Calculations on wurtzite ZnS with SCAN yield a mean atomic volume of 19 Å^3/atom. In the lab, it shows a volume of 19.81 Å³/atom (diffraction).
Calculations on Fe2V3NiO8 [Cm, monoclinic] with PBE+U yield a mean atomic volume of 11 Å^3/atom.
With PBE+D3(BJ), we obtain for Sb2Se3 [Pnma, orthorhombic] (-4.5% uniaxial strain along [001]) a mean atomic volume of 26 Å^3/atom. As measured, unstrained Sb2Se3 (Pnma) has a volume of 27.09 Å³/atom (diffraction).
Calculations on In3GaTe4 [I422, tetragonal] (+3% biaxial strain in the (001) plane) with DFT-LDA yield a mean atomic volume of 30 Å^3/atom.
Calculations on NbNi3 [Pm-3m, cubic] (at 7.5 GPa) with DFT (PBE) yield a mean atomic volume of 12 Å^3/atom. As measured, NbNi3 (Pmmn) at ambient pressure has a volume of 12.32 Å³/atom (diffraction).
Calculations on Ba2ZrTiO6 [Pmm2] with PET-MAD-S 1.6 (machine-learned potential) yield a mean atomic volume of 14 Å^3/atom.
Calculations on HfSn2GeO8 [Pmmm, orthorhombic] (+1.6% biaxial strain in the (100) plane) with DFT (r2SCAN) yield a mean atomic volume of 12 Å^3/atom.
Calculations on K2Cr2Ga2O7 [P-3m1, trigonal] with PBE+U yield a mean atomic volume of 21 Å^3/atom.
Calculations on TaMoN2 [P-6m2, hexagonal] with SevenNet-0 (machine-learned potential) (remark: doubtful: it relaxed to a cell whose proportions differ from the given one's by over 8%) yield a mean atomic volume of 11 Å^3/atom.
With DFT (PBE), we obtain for Fe8Cu2Zn3B4 [Cmmm, orthorhombic] a mean atomic volume of 10 Å^3/atom.
Calculations on GeSiO4 [P-6m2, hexagonal] (at 4 GPa) with PET-OMAD-S (machine-learned potential) yield a mean atomic volume of 18 Å^3/atom.
With PET-OMAD-S (machine-learned potential), we obtain for Sn2S3Te [R-3m] a mean atomic volume of 25 Å^3/atom.